First-principles data

Task: estimate the RPA result for SrB4O7 [Pmn2_1, orthorhombic] (geometry: r2SCAN).
Answer: ΔHf -2.88 eV atom⁻¹
In experiments on it, the formation enthalpy is -3332.6 kJ/mol (orthorhombic, 298 K).

Q: What does B3LYP give for Hf2SnC MAX phase?
A: The ΔHf is -0.71 eV atom⁻¹.

Task: estimate the revPBE result for orthorhombic VIr.
Answer: ΔHf -0.53 eV atom⁻¹

Q: What does optB86b-vdW give for cubic perovskite TlMnCl3 [Pm-3m]?
A: The ΔHf is -1.24 eV atom⁻¹.

Task: estimate the r²SCAN+rVV10 result for OsSe2 [Pa-3].
Answer: ΔHf -0.29 eV atom⁻¹
Experimentally, OsSe2 (Pa-3) has a formation enthalpy of -120.1 kJ/mol (298.15 K).

Task: estimate the rev-vdW-DF2 result for triclinic CuWO4 [P-1, triclinic].
Answer: ΔHf -1.72 eV atom⁻¹
In the lab, CuWO4 (P-1) shows a formation enthalpy of -1105 kJ/mol (298 K).

Q: What does GGA-PBEsol give for BiTeI [P3m1, trigonal]?
A: The ΔHf is -0.35 eV atom⁻¹.
As measured, it has a formation enthalpy of -82.58 kJ/mol (298 K, EMF data of Aliev and Babanly 2008).

Task: estimate the rev-vdW-DF2 result for defect chalcopyrite HgGa2Se4 [I-4, tetragonal].
Answer: ΔHf -0.47 eV atom⁻¹

Task: estimate the MS2 result for C14 TiCr2 [P63/mmc].
Answer: ΔHf 0.06 eV atom⁻¹

Q: What does r²SCAN give for Na2In2GeS6 [Cc, monoclinic]?
A: The ΔHf is -0.93 eV atom⁻¹.

Q: What does vdW-DF2 give for brownmillerite-type Sr2Co2O5 [Ima2, orthorhombic]?
A: The ΔHf is -2.16 eV atom⁻¹.

Q: What does BEEF-vdW give for zinc blende CdS?
A: The ΔHf is -0.67 eV atom⁻¹.
As measured, it has a formation enthalpy of -148 kJ/mol (give or take 0.022, at 298 K, by oxide melt solution calorimetry).

Q: What does r²SCAN+D4 give for Bi2Fe4O9 [Pbam]?
A: The ΔHf is -1.59 eV atom⁻¹.

Task: estimate the rev-vdW-DF2 result for c-Zr3N4 [I-43d].
Answer: ΔHf -1.72 eV atom⁻¹

Q: What does PBE0 give for β-NiGa?
A: The ΔHf is -0.45 eV atom⁻¹.
In the lab, it shows a formation enthalpy of -91 kJ/mol (B2).

Q: What does BEEF-vdW give for CrB-type ZrPd?
A: The ΔHf is -0.60 eV atom⁻¹.
Experiment gives ZrPd (Cm) a formation enthalpy of -0.6353 eV/atom (high-temperature mixing calorimetry at 1400 K).

Q: What does rVV10 give for monoclinic KClO3 [P2_1/m, monoclinic]?
A: The ΔHf is -0.83 eV atom⁻¹.
In experiments on it, the formation enthalpy is -93.5 kcal/mol (monoclinic, 298 K).

Task: estimate the optB88-vdW result for MgO.
Answer: ΔHf -3.02 eV atom⁻¹
In experiments on MgO (Fm-3m), the formation enthalpy is -602 kJ/mol (298 K).

Q: What does vdW-DF3-opt2 give for La3CuO2S3 [Pnma]?
A: The ΔHf is -2.58 eV atom⁻¹.

Task: estimate the MACE-MPA-0 (a learned potential that was trained on PBE), at its own relaxed structure and not DFT's result for zinc blende AlP.
Answer: ΔHf -0.63 eV atom⁻¹
Measurements on it find a formation enthalpy of -39.8 kcal/mol (298 K).

Task: estimate the PET-OMat (a learned potential that was trained on PBE), at its own relaxed structure and not DFT's result for Ni2P [P-62m].
Answer: ΔHf -0.51 eV atom⁻¹
Measurements on it find a formation enthalpy of -44.17 kcal/mol, or -0.6385 eV/atom (298 K).

Task: estimate the SCAN result for tetragonal TlInSe2 [I4/mcm, tetragonal].
Answer: ΔHf -0.61 eV atom⁻¹

Task: estimate the r²SCAN+rVV10 result for Nb4AlC3 [P6_3/mmc, hexagonal].
Answer: ΔHf -0.67 eV atom⁻¹

Q: What does PET-OMATPES (a learned potential that was trained on r²SCAN), at its own relaxed structure and not DFT's give for Mn3Si [Fm-3m, cubic]?
A: The ΔHf is -0.31 eV atom⁻¹.
Experiment gives it a formation enthalpy of -137 kJ/mol (298 K).

Task: estimate the GGA-PBE result for MnPSe3 [R-3, rhombohedral].
Answer: ΔHf -0.27 eV atom⁻¹

Task: estimate the r²SCAN result for LiNb3O8 [P21/c].
Answer: ΔHf -2.86 eV atom⁻¹

Task: estimate the rev-vdW-DF2 result for Ba2YCu4O8 [Cmmm].
Answer: ΔHf -1.84 eV atom⁻¹

Q: What does vdW-DF2 give for B33 HfPt [Cmcm, orthorhombic]?
A: The ΔHf is -1.14 eV atom⁻¹.
As measured, it has a formation enthalpy of -226 kJ/mol (experimental value quoted from Gachon et al.).

Q: What does vdW-DF-cx give for FeCr2O4 [Fd-3m, cubic]?
A: The ΔHf is -1.77 eV atom⁻¹.
In experiments on FeCr2O4 (Fd-3m), the formation enthalpy is -1444.7 kJ/mol (chromite, 298 K).

Q: What does r²SCAN-L give for YbCl2 [Pbca]?
A: The ΔHf is -2.51 eV atom⁻¹.
In experiments on YbCl2 (Pbca), the formation enthalpy is -191.1 kcal/mol (298 K).

Task: estimate the LAK result for rock salt ThC.
Answer: ΔHf -0.37 eV atom⁻¹
In the lab, ThC (Fm-3m) shows a formation enthalpy of -29.6 kcal/mol (single crystal, 298 K).

Task: estimate the r²SCAN0 result for Ba3Er2P4S16 [Pbcn, orthorhombic].
Answer: ΔHf -1.46 eV atom⁻¹